Computed values

[HSE06+D3] YAlCl6 (C2), +1% biaxial strain in the (001) plane: calculated smallest direct gap = 5.960 eV, energy relative to the unstrained cell = 0.820 meV/atom, mean in-plane stress, positive in tension = 0.617 GPa
[r2SCAN+rVV10] Mo3WTe8 (Imm2), -2.4% uniaxial strain along [100]: calculated smallest direct gap = 1.018 eV
[r²SCAN] BaScCuS3 (Cmcm): calculated smallest direct gap = 1.251 eV [experiment: band gap 2.06 eV (powder, diffuse reflection spectroscopy)]
[HSE] ordered Hg0.5Mg0.5Se0.5Te0.5 (Pmn21): calculated smallest direct gap = 1.109 eV
[LDA] ordered W0.25Mo0.75S1.5Se0.5 (Imm2): calculated smallest direct gap = 1.107 eV
[r2SCAN+SOC] PbSnMgSe3 (I4mm): calculated smallest direct gap = 0.453 eV
[HSE] ordered TiFeRhIn0.5Al0.5 (P-4m2) (remark: doubtful): calculated smallest direct gap = 0.972 eV
[GGA-PBEsol] Mg5Hg2Se3Te4 (R3m): calculated smallest direct gap = 0.407 eV
[HSE06+D3] GaBiS (C2/m), +1% biaxial strain in the (100) plane: calculated smallest direct gap = 0.824 eV, energy relative to the unstrained cell = 0.776 meV/atom, mean in-plane stress, positive in tension = 0.515 GPa
[mBJ] ordered Cd0.5Zn0.5S0.5Se0.5 (P63mc), +2% equibiaxial strain in (10-10): calculated smallest direct gap = 2.408 eV [experiment: Cd0.5Zn0.5S0.5Se0.5 (wurtzite, P63mc): band gap 2.43 eV (film, 300 K, optical transmission)]
[PBEsol+D3(BJ)] NaGaCl3Br (P1), on the lattice of AgGaCl3Br: calculated smallest direct gap = 4.189 eV
[evGW0@r2SCAN] AgInOS (P21/c), on the lattice of AgGaOS: calculated smallest direct gap = 1.546 eV, median energy of the optical transitions = 5.956 eV